(NH3OH)Cl (P21/c): calculated and measured properties

### Density
| source | value | notes |
|---|---|---|
| experiment | 1.68 g/cm³ | monoclinic, 293 K |
| r²SCAN+rVV10 | 1.76 g/cm³ | calculated |

### Volume
| source | value | notes |
|---|---|---|
| experiment | 9.60 Å³/atom | 100 K, diffraction |
| experiment | 9.77 Å³/atom | diffraction |
| r²SCAN+rVV10 | 9.36 Å³/atom | calculated |

### Formation energy
| source | value | notes |
|---|---|---|
| experiment | -310 kJ/mol, or -0.459 eV/atom | formation enthalpy, 298 K |
| experiment | -74 kcal/mol, or -0.458 eV/atom | formation enthalpy, solid, 298 K |
| experiment | -75.9 kcal/mol, or -0.47 eV/atom | formation enthalpy, solid, 298 K |
| r²SCAN+rVV10 | -0.593 eV/atom | calculated |